DFT results

Calculations on Si2CGe [#42] with BEEF-vdW yield a cell volume per atom of 16.7 A^3/atom.
Calculations on Mg2CuAlSe4 [#121] with DFT-r2SCAN yield an electron band mass of 0.18 m_0.
With PET-MAD-S 1.6 (machine-learned potential), we obtain for Cs2SrSnTe4 [#121] a heat of formation of -1.15 eV/atom.
Calculations on RbKAg2Te2 [#12] with PBEsol+D3 yield a cell volume per atom of 30.9 A^3/atom.
Calculations on bixbyite In2O3 [Ia-3] with DFT-r2SCAN (remark: without LO-TO splitting) yield a highest Γ-point phonon frequency of 620 cm⁻¹. Measurements on it find a highest zone-centre phonon of 628 cm⁻¹ (cubic bixbyite, powder, 300 K, Raman scattering).
With DFT-PBEsol, we obtain for YNaSe2 [#164] a mass per unit volume of 4.411 g/cm^3, a nearest-neighbor distance averaged over all atoms of 2.897 Å, a unit-cell parameter a of 4.042 Å, a lattice constant c of 7.180 Å and an average Na-site bond length (6 nearest neighbors) of 3.046 Å.
Calculations on Ba4ZnCuO6 [#12] with AM05 yield a largest atomic spin magnetic moment of 0.431 μB.
Calculations on Pd2Au2Zn [#139] with DFT-PBEsol yield a lowest zone-center optical phonon frequency (negative if imaginary) of 71.86 cm⁻¹.